{"formula": "tetragonal RbTlS", "sg": "P4/nmm", "xc": "HSE06", "theoretical energy gap [eV]": 1.5}
{"formula": "hexagonal LiVCl3", "sg": "P6_3/mmc", "xc": "PBE", "mass density [g/cm³]": 1.90, "energy above the convex hull of competing phases [meV per atom]": 88, "E_coh per atom [eV atom⁻¹]": 3.65}
{"formula": "orthorhombic MnCoNi2B4", "sg": "Pmm2", "xc": "r2SCAN", "elastic shear modulus [GPa]": 151, "Young modulus [GPa]": 381}
{"formula": "Ti5Sn3C", "sg": "P63/mcm", "xc": "r2SCAN", "E_f [eV atom⁻¹]": -0.6}
{"formula": "orthorhombic Tl2CuNiCl6", "sg": "Cmcm", "xc": "r2SCAN+U", "net magnetic moment μ [Bohr magnetons per atom]": 0.0}
{"formula": "tetragonal I", "sg": "I4_1/amd", "xc": "PBE", "mass density [g/cm³]": 4.74, "energy above the convex hull of competing phases [meV per atom]": 126, "experiment": "I2 (Cmce): density = 4.94 g/cm³ (293 K, given as specific gravity)"}
{"formula": "orthorhombic Hf2Ni3Si8", "sg": "Amm2", "xc": "r2SCAN", "V/N [Å3/atom]": 14}
{"formula": "hexagonal K2YAuTe3", "sg": "P6_3/mmc", "xc": "PBE", "V/N [Å3/atom]": 35}
{"formula": "tetragonal Cs2RbCaCl5", "sg": "P4/mmm", "xc": "r2SCAN+rVV10", "mass density [g/cm³]": 2.90, "energy above the convex hull of competing phases [meV per atom]": 36, "E_coh per atom [eV atom⁻¹]": 3.73}
{"formula": "monoclinic BaHgO2", "sg": "C2/m", "xc": "the Bethe-Salpeter equation (on r2SCAN's bands)", "E_b^BSE (lowest singlet exciton) [eV]": 1.114, "energy separation from S_1 to the first bright excitonic state [meV]": 591, "total oscillator strength f_tot of the first bright exciton [per nm³]": 0.30, "lowest bright exciton oscillator strength for optimally polarised light [per nm³]": 0.9, "exciton singlet–triplet splitting [meV]": 371.6}
{"formula": "orthorhombic CsCu2I3", "sg": "Cmcm", "xc": "r2SCAN", "V/N [Å3/atom]": 36, "experiment": "volume = 34.94 Å³/atom (diffraction)"}
{"formula": "monoclinic LiClO4", "sg": "Cc", "xc": "r2SCAN+rVV10", "E_f [eV atom⁻¹]": -0.7, "experiment": "LiClO4 (Pnma): formation enthalpy = -380 kJ/mol (at 298 K, by solution calorimetry)"}
{"formula": "Rb3Ag3Nb2S8", "sg": "C2", "xc": "r2SCAN+rVV10", "net magnetic moment μ [Bohr magnetons per atom]": 0.0}
{"formula": "Ni3P4S2", "sg": "P21/c", "xc": "HSE06", "theoretical minimum direct energy gap [eV]": 2.21}
{"formula": "NaSrCu2P2", "sg": "P63/mmc", "xc": "r2SCAN", "mass density [g/cm³]": 4.20, "energy above the convex hull of competing phases [meV per atom]": 30, "E_coh per atom [eV atom⁻¹]": 3.56, "electronic density of states at the Fermi level N(E_F) [per eV per atom]": 0.20}
{"formula": "Cs2SnGeBi2", "sg": "P3m1", "xc": "PBE", "V/N [Å3/atom]": 43}
{"formula": "HgNi(CN)2", "sg": "C2", "xc": "r2SCAN+rVV10", "theoretical energy gap [eV]": 0.1}
{"formula": "tetragonal Cs3AuC4", "sg": "I-4m2", "xc": "HSE06", "theoretical energy gap [eV]": 3.3}
{"formula": "Cs2AgCuBr5", "sg": "P4/mmm", "xc": "r2SCAN+rVV10", "V/N [Å3/atom]": 33}
{"formula": "NiFeVO4", "sg": "Imma", "xc": "r2SCAN+U", "theoretical minimum direct energy gap [eV]": 1.02}
{"formula": "monoclinic RbAuBr3", "sg": "C2/m", "xc": "r2SCAN+rVV10", "incompressibility [GPa]": 18}
{"formula": "cubic KVCl6", "sg": "F-43m", "xc": "r2SCAN+rVV10", "E_f [eV atom⁻¹]": -1.5}
{"formula": "hexagonal NbI3", "sg": "P6_3/mcm", "xc": "HSE06", "theoretical energy gap [eV]": 1.2}
{"formula": "hexagonal Eu2BeSi3", "sg": "P6/mmm", "xc": "r2SCAN", "mass density [g/cm³]": 5.46, "E_coh per atom [eV atom⁻¹]": 4.27, "electronic density of states at the Fermi level N(E_F) [per eV per atom]": 0.52}